DFT results

At the DFT (PBE) level, monoclinic Sn₂GeSi₁₁C₂ (Cm) shows a formation energy of 0.35 eV per atom.
At the WC level, a sheet of BiSbTe3 (remark: doubtful: it includes the strain energy of another functional's geometry) shows a formation energy of -0.12 eV per atom.
According to DFT (PBE), orthorhombic BaPbSn₂O₆ (Pmm2) has a mean electron effective mass of 0.22 electron masses.
According to PET-MAD-S 1.6 (machine-learned potential), orthorhombic Hf₂TiC₃ (Cmmm) has a formation energy of -1.06 eV per atom.
According to GFN1-xTB (tight binding), InGa5P3As3 (Cm) has a bulk modulus of 65 GPa.
At the DFT (PBEsol) level, a (100) thin film of CoNiSi₄ (about 8 Å thick ({110} on the underlying cubic axes), with Ir for the outermost Co) shows a work function of 5.04 eV.
At the DFT (PBEsol) level, the (110) surface of W3Mo2 (I4/mmm) (6.7 Å film) (remark: doubtful) shows a density of states within about 0.2 eV of the Fermi level of 0.999 states/eV per atom.
According to DFT-LDA, a neutral W-on-Mo antisite in WMoB4 (R3m) (24-atom cell) has a density of states within about 0.4 eV of the Fermi level of 0.276 states/eV per atom.
According to PET-OMat-S (machine-learned potential), monoclinic Hf₄Zr₂C₅N (Cm) has a formation energy of -1.16 eV per atom.
According to DFT (r2SCAN), orthorhombic TaWO₄(0 1 0) surface (Cmmm) (3.5 Å film) has a work function of 5.17 eV.
At the r2SCAN+rVV10 level, α-molybdenum diboride(11-20) surface (10.6 Å film) shows a density of states within about 0.2 eV of the Fermi level of 0.480 states/eV per atom.
At the PBE+D3(BJ) level, Ge substituting for In in LiInBr2I2 (P2/m) (1 in 4) shows a lattice constant a of 6.666 Å, a lattice constant b of 4.044 Å, a lattice constant c of 6.837 Å, a mean distance from the doped site to its 6 nearest neighbours of 2.801 Å and a change in volume per atom of -1.557 %.
At the DFT (PBE) level, orthorhombic TiPdSi₂ (Pmn2₁) shows a density of states within about 0.4 eV of the Fermi level of 0.449 states/eV per atom.
At the DFT (PBEsol) level, a (111) thin film of copper (Cu) (about 8 Å thick, with Fe for the outermost Cu) shows a net magnetic moment of 1.29 μB per atom.
According to DFT (PBE), nitrogen replacing oxygen (NO) (6-fold site) in hexagonal lanthanum oxide (1 in 18) has a calculated widest gap near the Fermi level of 2.413 eV and a calculated gap between filled and empty levels of 0.441 eV. Experimentally, undoped La2O3 (P-3m1) has a band gap of 5.4 eV (single crystal, optical absorption edge).
According to HSE06@PBE, trigonal In₂GaAlP₄(11-20) surface (P3m1) (4.0 Å film) has an ionization potential of 6.20 eV.
At the DFT (PBE) level, a neutral vacant palladium site (VPd) (12-fold site) in monoclinic Pt₃Pd₂Ni₃Si₄ (Pm) (24-atom cell) shows a mean outward shift of the defect site's first shell of neighbours of -0.108 Å and a largest shift of a host atom of 0.223 Å.
At the hybrid DFT (HSE06) level, a neutral vacant tellurium site (VTe) (next to 1 Sb and 2 Sc) in a sheet of Bi₂ScSbSe₂Te₄ (20-atom cell) shows an ionization potential of 5.25 eV.
According to DFT (PBE), neutral hydrogen in an interstitial position (Hᵢ) in trigonal selenium (27-atom cell, from the pure elements) (remark: doubtful: it relaxed to a cell whose proportions differ from the given one's by over 8%) has a formation energy of 0.76 eV.
At the DFT (PBE) level, trigonal Ge₄Si₃C (P3m1) shows a volume of 19.7 Å³ per atom.
At the r2SCAN0 level, a neutral vacant nitrogen site (VN) (next to 1 Al and 4 Sc) in trigonal ScAl₂N₃ (P-3m1) (36-atom cell) shows a calculated gap between filled and empty levels of 0.000 eV.
According to PBE+D3, monoclinic Ga₅P₄As (Cm) has a calculated band gap of 1.50 eV. Measurements on Ga5P4As (alloy, F-43m) find a band gap of 2.2 eV (300 K).
According to DFT (PBE), monoclinic Zn₆AlGa₃O₁₂ (Pm) has a density of 5.413 g/cm³, a mean distance to the nearest neighbour of 1.971 Å, a lattice constant a of 5.576 Å, a lattice constant b of 3.215 Å, a lattice constant c of 14.16 Å and a β of the conventional cell of 97.54 °.
At the HSE06@PBE level, a nanosheet of rhombohedral antimony trisulfide (Sb₂S₃) (R-3m) (2 layers) shows a calculated band gap of 0.85 eV. Experimentally, bulk Sb2S3 (orthorhombic, Pnma) has a band gap of 1.72 eV (298 K, direct).
According to RPBE, a (0 0 1)-oriented surface of low cristobalite (silica) (7.1 Å film) (remark: doubtful: it includes the strain energy of another functional's geometry) has a surface energy of 1.81 J/m². Experiment gives SiO2 (amorphous) a mean surface energy of 0.26 J/m² (296 K, total surface energy, anhydrous, heat of solution).
According to RPBE, a nanosheet of alpha-germanium selenide (2 layers) has a calculated band gap of 1.00 eV. In experiments on GeSe (Pnma), the band gap is 1.26 eV (nanostructure, 4 layers, diffuse reflectance).
At the MACE-MPA-0 (machine-learned potential) level, orthorhombic MnFeB₂ (Pmn2₁) shows a volume of 7.8 Å³ per atom.
According to rev-vdW-DF2, a nanosheet of monoclinic HfSnS₂Se₂ (Pm) (2 layers) (remark: doubtful) has a work function of 6.10 eV.
According to DFT (PBEsol), a sheet of InGaTeSe has a mean in-plane Young's modulus of the sheet of 52.68 N/m and an energy of mixing from InGaSe2 and InGaTe2 as such sheets of 9.556 meV/atom.
At the DFT (PBE) level, a neutral Sb-on-In antisite (site 5 of 5) in In5P4Sb (Cm) (30-atom cell) shows a mean outward shift of the defect site's first shell of neighbours of 0.126 Å and a largest shift of a host atom of 0.168 Å.
According to DFT-LDA, the (010) surface of orthorhombic NiGe (Pnma) (3.4 Å film) has a surface energy of 1.61 J/m².
At the DFT-LDA level, tetragonal Y₂ScInN₄(1 0 0) surface (I-4m2) (4.8 Å film) (remark: doubtful: it includes the strain energy of another functional's geometry) shows a surface energy of 1.11 J/m².